Calculated properties

r²SCAN+D3 run on K2Hg3Sn2S8 (space group Aea2) finished: E_form = -0.67 eV/atom
r²SCAN+D3 run on Li2ZnSnSe4 (space group Pc) finished: E_form = -0.95 eV/atom
vdW-DF3-opt2 run on RbCu2VS4 (space group Ama2) finished: E_form = -0.88 eV/atom
vdW-DF-cx run on NdPt2 (space group Fd-3m) finished: E_form = -1.06 eV/atom [experimental value: formation enthalpy -293.8 kJ/mol, or -1.015 eV/atom (powder, direct synthesis calorimetry)]